Simulation summary

* InAl3P2As2 [R3m], at 1 GPa: PBE+D3 volume per atom 23 A^3/atom
* Cs2LiBiCl6 [P4/mmm]: PBEsol+D3(BJ) volume per atom 30 A^3/atom
* hafnium silicate [Cmmm], P = 3 GPa: DFT-PBEsol volume per atom 10 A^3/atom; vs measured: HfSiO4 (I41/amd) at ambient pressure: volume 10.73 Å³/atom (diffraction)
* ScPb2BiO6 [Fm-3m]: DFT-PBE volume per atom 15 A^3/atom
* GeSnO4 [P21/c], +0.8% biaxial strain in the (001) plane: rigid-ion Morse (force field) volume per atom 11 A^3/atom
* purple gold (AuAl2): SevenNet-0 (machine-learned potential) volume per atom 19 A^3/atom; vs measured: volume 18.00 Å³/atom (diffraction)
* CdZnSn2O6 [R3]: MACE-MPA-0 (machine-learned potential) volume per atom 13 A^3/atom
* CaPb2 [P63/mmc]: DFT (LDA) volume per atom 29 A^3/atom
* Au2Ag3In3 [Pmm2], [100] axis strained uniaxially by -1.5%: MACE-MPA-0 (machine-learned potential) volume per atom 20 A^3/atom
* LiCuO [Cmcm]: DFT (LDA) volume per atom 12 A^3/atom; vs measured: LiCuO (I4/mmm): volume 11.50 Å³/atom (diffraction)
* rhombohedral Bi2Se3 [R-3m], +3% biaxial strain in the (0001) plane: PET-OMat-S+D3(BJ) (machine-learned potential) volume per atom 29 A^3/atom; vs measured: unstrained Bi2Se3 (R-3m): volume 28.38 Å³/atom (diffraction)
* W2Mo2S5Se3 [Pm], [100] axis strained uniaxially by +1.2%: GFN1-xTB (tight binding) volume per atom 18 A^3/atom
* sodium bismuth sulfide [R-3m], under biaxial strain of +0.8% in the (0001) plane: DFT-PBE volume per atom 25 A^3/atom
* In2GaP3 [Imm2]: MACE-MPA-0 (machine-learned potential) volume per atom 25 A^3/atom
* NbPBr [P-6m2], under biaxial strain of -1.5% in the (0001) plane: PBE+D3(BJ) volume per atom 19 A^3/atom
* Pd5IrGeSi2 [Amm2], under biaxial strain of -1.5% in the (010) plane: PET-OMAD-S (machine-learned potential) volume per atom 14 A^3/atom
* AgCuSnSe3 [Cm], [100] axis strained uniaxially by -1.5%: MACE-MPA-0 (machine-learned potential) volume per atom 26 A^3/atom
* Sc3GaN4 [R-3m], under biaxial strain of -1.2% in the (0001) plane: DFT-PBEsol volume per atom 11 A^3/atom
* HfZrTi2Se8 [C222]: GFN1-xTB (tight binding) volume per atom 24 A^3/atom
* FeB-type YNi: DFT-PBE volume per atom 20 A^3/atom; vs measured: volume 20.34 Å³/atom (diffraction)
* La3Ru8B6 [Fmmm]: DFT-r2SCAN volume per atom 14 A^3/atom
* GaAlAsBi [I212121], under biaxial strain of +2% in the (001) plane: DFT-PBEsol volume per atom 27 A^3/atom
* MnNiP [P-62m], under biaxial strain of +1.6% in the (11-20) plane: DFT-PBEsol volume per atom 11 A^3/atom
* PtCu2Al3 [Fmm2], P = 4.5 GPa: DFT-r2SCAN volume per atom 14 A^3/atom